Nb₂O₂(Se₂O₅)(SeO₃)₂ (space group Pc, monoclinic) was studied in r2SCAN+rVV10, where its atomic volume equals 14.1 Å^3/atom.

A vacancy on the I sublattice in PmI₃ (space group P6₃/mmc, hexagonal) was studied in the study of a defect in DD-RSH-CAM (with r2SCAN+rVV10's lattice and size correction) (remark: 4f levels left out), where its depth of the deepest CTL from the closest band edge (DD-RSH-CAM functional) equals 0.95 eV and its anion vacancy donor level below the conduction band minimum (DD-RSH-CAM) equals 0.95 eV.

Lu₇Y₈CoO₁₆(O₂)₈ (space group Cm, monoclinic) was studied in r²SCAN (remark: the magnetic order is undecided), where its largest local moment equals 2.93 μ_B, its magnetisation μ0M equals 0.08 T and its FM stabilisation energy against the most favourable competing order equals 0.0 meV per magnetic atom.

Within HSE06, CaCO₃ (space group P1̄, triclinic) is found to have a calculated energy band gap of 6.83 eV.

Within HSE06, tetragonal As₂O₅ is found to have a calculated energy band gap of 3.66 eV.

Within PBEsol+DMFT at 600 K, paramagnetic, FeWN2 (space group P63/mmc) (double counting: following, kelvin: 600) is found to have an energy gap from paramagnetic DMFT of 0.4 eV, a largest long-time local moment (z component, paramagnetic DMFT) of 3.70 μ_B and a max. local √⟨m_z²⟩ (DMFT) of 3.75 μ_B.

Within r²SCAN, Ni₆CuAl (space group Fm3̄m, cubic) is found to have a calculated energy band gap of 0.00 eV.

SrPd₂Zn₂ (space group I4/mmm, tetragonal) was studied in r2SCAN+rVV10, where its elongation of the equilibrium crystal shape equals 1.11, its Wulff shape flatness equals 1, its Wulff-averaged surface energy equals 1.168 J/m², its nanoparticle formation energy (size 5 nm) equals -0.393 eV per atom and its sphericity Ψ of the equilibrium particle shape equals 0.95.

Within r²SCAN, Cu₅Sn₂S₇ (421) (space group C2, monoclinic) (remark: on the first side of (421), with the saddle 0.76 eV below the gas) is found to have a r2SCAN H₂O(g) dissociative chemisorption barrier of 0.00 eV.

Hf5ZrON4 (space group Cm) was studied in r²SCAN, where its atomic volume equals 12.7 Å^3/atom.

Within optB86b-vdW, Hf₂PSe₂ (space group R3̄m, rhombohedral) is found to have an enthalpy of formation of -1.34 eV per atom.

In the lab, Ba3Sb2O (Pbam) shows a volume of 33.35 Å³/atom (293 K, diffraction). Ba₃Sb₂O (space group Pbam, orthorhombic) was studied in r2SCAN+rVV10, where its atomic volume equals 33.5 Å^3/atom.

Within G₀W₀@r2SCAN, CaSc2O4 (space group Fd-3m) is found to have a calculated G0W0 band gap of 6.58 eV.

Bi₂Ga₄S₉ (space group P2₁/m, monoclinic) was studied in r2SCAN+rVV10, where its magnetic moment equals 0.00 Bohr magnetons per atom.

Within r²SCAN, TbFeSi2 (space group Cmcm) (remark: 4f moments left out) is found to have a largest local moment of 2.61 μ_B, a magnetisation μ0M of 0.00 T, a spin polarization ratio at the Fermi energy (absolute value) of 0.00 % and a FM stabilisation energy against the most favourable competing order of -8 meV per magnetic atom.

SrSi6N8 (space group Imm2) was studied in the study of doping limits (r2SCAN, against HSE06's band edges), where its n-type doping limit below the conduction band minimum equals 0.13 eV and its p-type pinning energy relative to the VBM equals 0.99 eV.

Na₃ZrNbSi₃O₁₂ (space group Cc, monoclinic) was studied in r2SCAN+rVV10, where its ρ equals 3.39 g/cc, its decomposition energy (negative if stable) equals 37 meV per atom and its cohesive energy Ec equals 6.18 eV per atom.

Within r²SCAN, SrZrGe₂O₇ (space group C2, monoclinic) is found to have a ρ of 4.72 g/cc, a decomposition energy (negative if stable) of 12 meV per atom and a cohesive energy Ec of 5.86 eV per atom.

CoRh₂O₄ (space group Fd3̄m, cubic) was studied in HSE06, where its calculated minimum direct energy gap equals 2.74 eV, its ρ equals 7.12 g/cc and its decomposition energy (negative if stable) equals -93 meV per atom.

Ti5Mo (space group P-1) was studied in r²SCAN, where its enthalpy of formation equals -0.01 eV per atom.

Li₂ReBr₆ (space group P3̄1m, trigonal) was studied in r2SCAN+rVV10, where its largest local moment equals 1.97 μ_B, its magnetisation μ0M equals 0.00 T and its FM stabilisation energy against the most favourable competing order equals -14 meV per magnetic atom.

Li₂HfN₂ (0001) (space group P3̄m1, trigonal) was studied in PET-MAD, where its E_ads(H₂O, molecular) (MLIP energies and geometries) equals -0.46 eV.

The (131) surface of LiSc2O3 (space group C2/m) was studied in r²SCAN, where its r2SCAN-calculated energy of nondissociative adsorption of H₂ equals -0.09 eV.

Fe on Ge's site in Ag6GeO4(SO4) (space group I41/amd) was studied in the study of a defect (r2SCAN, against HSE06's band edges), where its energy of formation of the defect with the Fermi energy at the gap centre, in the growth limit that favours it equals 0.97 eV and its formation energy of the defect on its preferred site (Fermi level at midgap, most favourable chemical potentials) equals 0.97 eV.